First-principles data

Q: What does DFT-r2SCAN give for Hf₄CN₃ (No. 139)?
A: The density ρ is 13.60 g cm⁻³ and the mean NN distance is 2.254 Å.

Q: What does DFT-PBE give for Ca3In2N4 (C2/c)?
A: The density ρ is 4.649 g cm⁻³, the mean NN distance is 2.267 Å, the cell parameter a is 11.02 Å, the b-axis lattice constant is 8.762 Å, the c-axis length is 6.006 Å and the interaxial angle β in the conventional cell is 90.32 deg.

Q: What does DFT-PBE give for NbHf₃N₄ (No. 221)?
A: The density ρ is 12.41 g cm⁻³, the mean NN distance is 2.254 Å, the cell parameter a is 4.507 Å and the average distance from the Nb site to its 6 nearest neighbors is 2.254 Å.

Task: estimate the DFT-PBEsol result for PtPdGeSi (Pmn21).
Answer: density ρ 10.88 g cm⁻³, mean NN distance 2.466 Å, cell parameter a 3.568 Å, b-axis lattice constant 5.672 Å, c-axis length 6.066 Å and average distance from the Pd site to its 10 nearest neighbors 2.694 Å

Task: estimate the DFT-PBEsol result for Zr₂CaSrO₆ (No. 25).
Answer: density ρ 4.772 g cm⁻³, mean NN distance 2.125 Å, cell parameter a 4.085 Å, b-axis lattice constant 8.174 Å, c-axis length 4.232 Å and average distance from the Ca site to its 4 nearest neighbors 2.380 Å

Q: What does DFT-PBEsol give for SnCdAu₂Li₄ (No. 160)?
A: The density ρ is 8.197 g cm⁻³, the mean NN distance is 2.752 Å, the cell parameter a is 4.535 Å, the c-axis length is 22.27 Å and the average distance from the Cd site to its 14 nearest neighbors is 2.965 Å.

In experiments on Cs2PbCl6 (Fm-3m), a = 10.44 Å (K2PtCl6 type (J1_1)).
Q: What does DFT-PBE give for vacancy-ordered double perovskite Cs2PbCl6 (Fm-3m)?
A: The density ρ is 3.584 g cm⁻³, the mean NN distance is 2.853 Å, the cell parameter a is 10.83 Å and the average distance from the Pb site to its 6 nearest neighbors is 2.574 Å.

Q: What does DFT-PBEsol give for Au₁₀SrBa (No. 191) (uniaxial [0001] strain of -1.6%)?
A: The density ρ is 14.48 g cm⁻³ and the mean transverse strain ε_trans is 0.705 %.

Q: What does DFT-PBE give for NbW₂TiO₈ (No. 35)?
A: The density ρ is 7.721 g cm⁻³, the mean NN distance is 1.972 Å, the cell parameter a is 6.814 Å, the b-axis lattice constant is 6.933 Å, the c-axis length is 5.794 Å and the average distance from the W site to its 6 nearest neighbors is 2.008 Å.

Task: estimate the DFT-r2SCAN result for Zr2GeSiO8 (C2/m).
Answer: density ρ 5.309 g cm⁻³, mean NN distance 1.870 Å, cell parameter a 9.219 Å, b-axis lattice constant 6.037 Å, c-axis length 4.623 Å and interaxial angle β in the conventional cell 91.42 deg

Task: estimate the DFT-r2SCAN result for Bi₆Nb₅Ta (No. 8).
Answer: density ρ 11.43 g cm⁻³, mean NN distance 2.874 Å, cell parameter a 13.11 Å, b-axis lattice constant 3.827 Å, c-axis length 11.50 Å and interaxial angle β in the conventional cell 107.0 deg

Q: What does rev-vdW-DF2 give for WReTe4 (Cm)?
A: The density ρ is 9.397 g cm⁻³, the mean NN distance is 2.707 Å, the cell parameter a is 14.85 Å, the b-axis lattice constant is 3.406 Å, the c-axis length is 6.254 Å and the interaxial angle β in the conventional cell is 100.4 deg.

Experiment gives BAs (F-43m) a density of 5.22 g/cm³.
Q: What does rev-vdW-DF2 give for BAs (No. 187)?
A: The density ρ is 3.878 g cm⁻³, the mean NN distance is 1.956 Å, the cell parameter a is 3.388 Å and the average distance from the As site to its 3 nearest neighbors is 1.956 Å.

Task: estimate the DFT (LDA) result for TiMo3C4 (P3m1).
Answer: density ρ 6.975 g cm⁻³, mean NN distance 2.035 Å, cell parameter a 3.522 Å, c-axis length 8.504 Å and average distance from the Mo site to its 4 nearest neighbors 2.047 Å

Experimentally, Ag (phase not stated) has a density of 10.5 g/cm³ (293 K, cubic).
Q: What does DFT-PBEsol give for Ag (Cmcm)?
A: The density ρ is 10.27 g cm⁻³, the mean NN distance is 2.759 Å, the cell parameter a is 2.759 Å, the b-axis lattice constant is 8.989 Å, the c-axis length is 2.813 Å and the shortest Ag nearest-neighbor distance is 2.759 Å.

As measured, Al4GeO8 (phase not stated) has a density of 3.63 g/cm³.
Task: estimate the DFT-PBEsol result for Al₄GeO₈ (No. 12).
Answer: density ρ 3.954 g cm⁻³, mean NN distance 1.801 Å, cell parameter a 11.73 Å, b-axis lattice constant 2.924 Å, c-axis length 9.162 Å and interaxial angle β in the conventional cell 124.4 deg

Q: What does DFT-r2SCAN give for AlY₂N₃ (No. 71)?
A: The density ρ is 5.365 g cm⁻³, the mean NN distance is 2.231 Å, the cell parameter a is 3.249 Å, the b-axis lattice constant is 4.814 Å, the c-axis length is 9.770 Å and the average distance from the Y site to its 6 nearest neighbors is 2.385 Å.

Q: What does DFT-PBEsol give for In2GaAlS6 (P-6m2)?
A: The density ρ is 4.171 g cm⁻³, the mean NN distance is 2.429 Å, the cell parameter a is 3.948 Å, the c-axis length is 15.30 Å and the S-site bond distance averaged over the first neighbor shell is 2.466 Å.

Measurements on SnAuMg (F-43m) find a = 6.41 Å (diffraction).
Task: estimate the DFT-PBE result for half-Heusler SnAuMg.
Answer: density ρ 8.174 g cm⁻³, mean NN distance 2.820 Å, cell parameter a 6.513 Å and average distance from the Mg site to its 4 nearest neighbors 2.820 Å

As measured, Ni5Y (P6/mmm) has a density of 7.76 g/cm³ (CaCu5 type, X-ray density from lattice constants) and a = 4.867, c = 3.973 Å (D2d).
Q: What does DFT-PBE give for Ni₅Y (No. 191)?
A: The density ρ is 7.767 g cm⁻³, the mean NN distance is 2.495 Å, the cell parameter a is 4.882 Å, the c-axis length is 3.960 Å and the Ni-site bond distance averaged over the first neighbor shell is 2.434 Å.

In experiments on AlPO4 (P3121), the density is 2.58 g/cm³ (berlinite) and a = 4.943, c = 10.948 Å (berlinite).
Task: estimate the DFT-PBE result for berlinite AlPO₄.
Answer: density ρ 2.460 g cm⁻³, mean NN distance 1.578 Å, cell parameter a 5.054 Å, c-axis length 11.16 Å and average distance from the P site to its 4 nearest neighbors 1.543 Å

As measured, TaC (rock salt, Fm-3m) has a density of 14800 kg/m³.
Q: What does DFT-PBEsol give for TaC (No. 186)?
A: The density ρ is 11.64 g cm⁻³, the mean NN distance is 2.069 Å, the cell parameter a is 3.403 Å, the c-axis length is 21.95 Å and the average distance from the Ta site to its 4 nearest neighbors is 2.076 Å.

Q: What does DFT (LDA) give for TaNbSi₄ (No. 22)?
A: The density ρ is 7.548 g cm⁻³, the mean NN distance is 2.530 Å, the cell parameter a is 4.739 Å, the b-axis lattice constant is 8.332 Å, the c-axis length is 8.608 Å and the average distance from the Nb site to its 14 nearest neighbors is 2.840 Å.

Q: What does DFT-PBEsol give for Li2CdGe (Fm-3m)?
A: The density ρ is 5.179 g cm⁻³, the mean NN distance is 2.746 Å, the cell parameter a is 6.342 Å and the average distance from the Ge site to its 8 nearest neighbors is 2.746 Å.